- SnP2 [Pa-3]: HSE06 calculated energy gap 0.00 eV
- InAl7N5P3 [Pm]: r2SCAN+D3(BJ) direction-averaged hole mass mh (harmonic mean) 0.485 m₀
- Sr-Zn-Al compound Sr4ZnAl [P4/mmm]: PBEsol ΔHf -0.10 eV atom⁻¹
- Ti3Ta2NbFe3Ru3 [Cmm2]: r2SCAN wavenumber of the lowest-lying optical phonon at the Brillouin zone centre (negative if imaginary) 114.3 cm^-1
- Li2GaRhO4 [P2/m], on the lattice of Li2InRhO4: r2SCAN (remark: without LO-TO splitting) highest phonon wavenumber at q = 0 (without LO–TO splitting) 521 cm^-1
- Ba2SiS4 [Ama2], on the lattice of Sr2SiS4: PET-OMAD-S (machine-learned potential) wavenumber of the lowest-lying optical phonon at the Brillouin zone centre (negative if imaginary) 30.18 cm^-1
- Hf-Rh-Cu compound Hf2RhCu3 [P4mm], under 8 GPa: AM05 density of states within about 0.2 eV of the Fermi energy 0.491 states/eV per atom
- K4CaSnSe2Te2 [Pm]: HSE06 calculated minimum direct energy gap 1.870 eV
- gallium aluminum arsenide GaAl2As3 [P31m]: r2SCAN V/N 22.8 Å³ per atom
- alpha-lithium iodate, under 2.5 GPa: r2SCAN (V − V0)/V0 -5.667 %
- AsSeI [P3m1]: r2SCAN0 calculated minimum direct energy gap 2.398 eV
- indium aluminum phosphide InAlP2 [P-4m2], (001) biaxial strain, ε = +3%: PBEsol E(ε) − E(0) 12.58 meV atom⁻¹, ⟨σ∥⟩ (tension positive) 2.882 GPa
- Nb-Cr compound Nb5Cr [Cmmm], (010) biaxial strain, ε = -3.6%: PBEsol (remark: without LO-TO splitting) highest phonon wavenumber at q = 0 (without LO–TO splitting) 257 cm^-1
- CrAl2 [P6/mmm]: r2SCAN wavenumber of the lowest-lying optical phonon at the Brillouin zone centre (negative if imaginary) -134.1 cm^-1
- silicon(IV) sulfide [Pna2_1]: r2SCAN+D4 total-energy difference E − E_I-42d 26.30 meV atom⁻¹
- yttrium aluminum silicide YAlSi [P4/nmm]: PET-OMat-S (machine-learned potential) ΔHf -0.53 eV atom⁻¹
- MgIn2SnAs4 [I-42m], at 2 GPa: PBE0+SOC wavenumber of the lowest-lying optical phonon at the Brillouin zone centre (negative if imaginary) 58.26 cm^-1
- CuAlSnS4 [I-4]: MACE-MPA-0 (machine-learned potential) ΔHf -0.61 eV atom⁻¹
- Ni-Sn compound NiSn [P6_3/mmc]: LDA wavenumber of the lowest-lying optical phonon at the Brillouin zone centre (negative if imaginary) 145.7 cm^-1
- Cu3In [Pm-3m], on the lattice of Ag3In: PBEsol density of states within about 0.2 eV of the Fermi energy 0.360 states/eV per atom, mean magnitude of the group velocity on the Fermi surface 10.16 10⁵ m/s, polarization-averaged intraband plasma energy 7.913 eV, ρ × λ (directional average) 8.777 10⁻¹⁶ Ω m²
- Hf-Rh-In compound Hf4RhIn [P4/mmm], (001) biaxial strain, ε = -2.4%: PET-OMAD-S (machine-learned potential) E(ε) − E(0) 3.304 meV atom⁻¹, ⟨σ∥⟩ (tension positive) -1.110 GPa
- 4H-ZnS [P63mc], +0.5% uniaxial strain along [0001]: Stillinger-Weber (force field) V/N 19.8 Å³ per atom [measured: unstrained ZnS (4-layer polytype, P63mc): volume = 19.81 Å³/atom (diffraction)]
- MgY2ScAs [P4/mmm]: HISS V/N 29.9 Å³ per atom
- Cr-Fe-Al compound Cr3FeAl4 [P4/mmm]: LDA (VWN) (remark: not the ground state) net magnetic moment μ 1.00 Bohr magnetons per atom